First-principles data

DFT (LDA) run on VBO3 (R-3c), on the lattice of AlBO3 finished: magnetic moment per atom = 0.40 μB/atom; vs experiment: unstrained VBO3 (R-3c): net moment = 0.362 μB/atom (from static magnetisation)
SCAN run on cadmium copper oxide (CdCuO2) (#160), under uniaxial strain of +1% in the [0001] direction, other dimensions fixed finished: magnetic moment per atom = 0.25 μB/atom
RPBE run on Lu-Rh-Co compound LuRhCo (#74) finished: magnetic moment per atom = 0.28 μB/atom
r2SCAN+rVV10 run on CdCl2-type nickel(II) chloride, under biaxial strain of -1% in the (0001) plane finished: magnetic moment per atom = 0.67 μB/atom
DFT-PBE run on lanthanum ruthenium aluminum oxide (La2RuAlO6) (#123), under 4 GPa pressure (remark: doubtful) finished: magnetic moment per atom = 0.06 μB/atom
DFT (LDA) run on Y-Zr-Fe-Co compound YZrFe2Co2 (#44) finished: magnetic moment per atom = 0.71 μB/atom
AM05 run on Rb2MnF6 (Fm-3m), +1.6% biaxial strain in the (111) plane finished: magnetic moment per atom = 0.33 μB/atom
DFT-PBE run on ferric vanadate (#71) finished: magnetic moment per atom = 0.01 μB/atom
DFT-PBEsol run on Mn-Fe-Pd-Ni compound MnFePdNi (#99) finished: magnetic moment per atom = 1.85 μB/atom
DFT-r2SCAN run on scandium manganese aluminum oxide (ScMnAl2O6) (#7) finished: magnetic moment per atom = 0.40 μB/atom
optB88-vdW run on L10 GaMn finished: magnetic moment per atom = 1.25 μB/atom
PBE+D2 run on cobalt ruthenium silicide (Co2RuSi) (#225) finished: magnetic moment per atom = 0.95 μB/atom
DFT-PBE run on Co-Pt-Cu compound CoPt2Cu (#119) finished: magnetic moment per atom = 0.61 μB/atom
DFT-PBE run on strontium ruthenium tin oxide (Sr2RuSnO6) (#87), ε_[001] = -1.6%, uniaxial finished: magnetic moment per atom = 0.20 μB/atom
DFT-PBE run on Cu-Co-Ni compound Cu4Co3Ni (#123) finished: magnetic moment per atom = 0.69 μB/atom
PBE+U run on potassium calcium chromium fluoride (KCaCrF6) (#150) finished: magnetic moment per atom = 0.33 μB/atom